[r²SCAN] AlB2-type CrB2 in P6/mmm, (11-20) surface, 7.4 Å film (remark: doubtful: it includes the strain energy of another functional's geometry): surface energy per unit area = 3.0 J m-2
[LDA] Sb2SSeTe in R3m, Cl substituting for S, under -1.5% of biaxial strain in the (0001) plane, 1 in 7: substitution energy E_sub = 0.0 eV
[PBEsol] Sn2Co3Mn3 in Amm2, no. 38: density of states within about 0.4 eV of the Fermi energy = 1.134 states/eV per atom, electron spin polarization in an energy window around E_F = -31.02 %, maximum local spin moment = 2.522 μB
[TPSS] WCuSrBaO6 in I-4, no. 82 (remark: doubtful: it includes the strain energy of another functional's geometry): ΔE_f = -2.3 eV atom⁻¹
[PBE] ordered AlTe0.5Se0.5, two-dimensional crystal: cell parameter a = 3.949 Å, thickness d from the bottommost to the topmost atom = 5.020 Å
[PBE] ordered Zr0.5Ti0.5Si in P21/m, no. 11: ΔE_f = -0.8 eV atom⁻¹
[r²SCAN] MoZr3C4 in R-3m, no. 166, O_i[0] center, 32-atom cell, from the pure elements: formation energy E_f = 0.5 eV
[rev-vdW-DF2] ordered W0.5Mo0.5Te2 in Pmma, no. 51: cell parameter a = 14.09 Å, lattice parameter b = 3.536 Å, lattice constant c = 6.124 Å, crystallographic density D_x = 8.604 g/cm^3, mean nearest-neighbour (NN) spacing = 2.733 Å, mean spacing of neighbouring layers = 7.042 Å
[PBEsol] NbTaLi16P8O in R3, no. 146: CBM effective mass = 0.61 mₑ
[PBE+D3] HgLi in R-3m, no. 166, v_Hg[0] center, 32-atom cell, Li-rich (remark: doubtful: it includes the strain energy of another functional's geometry): formation energy E_f = 0.2 eV
[LDA] ordered Sn0.5Ge0.5Te (010) surface in Cm, no. 8, 8.5 Å film: IP = 4.7 eV
[PBE+D3] MgSbSe3, sheet: IP = 6.0 eV
[LDA] ordered Sc0.5Al0.5N in Cmmm, no. 65, v_Al[0] center, under +1.6% of biaxial strain in the (110) plane ({100} on the underlying cubic axes), 32-atom cell: maximum local spin moment = 0.086 μB
[PET-OMat-S (machine-learned potential)] hcp ruthenium metal (0001) surface in P63/mmc, no. 194, 12.9 Å film: surface energy per unit area = 2.5 J m-2
[HSEsol] β-indium(II) selenide, two-dimensional crystal, 1 layer: E_vac − E_CBM = 4.2 eV; vs measured: InSe (layered, R3m): electron affinity 4.45 eV (few layers)
[PET-OMat-S (machine-learned potential)] LiBC5 in Amm2, no. 38: Voigt–Reuss–Hill shear modulus = 88.81 GPa, isotropic Young's modulus in the Voigt–Reuss–Hill (VRH) scheme = 216.6 GPa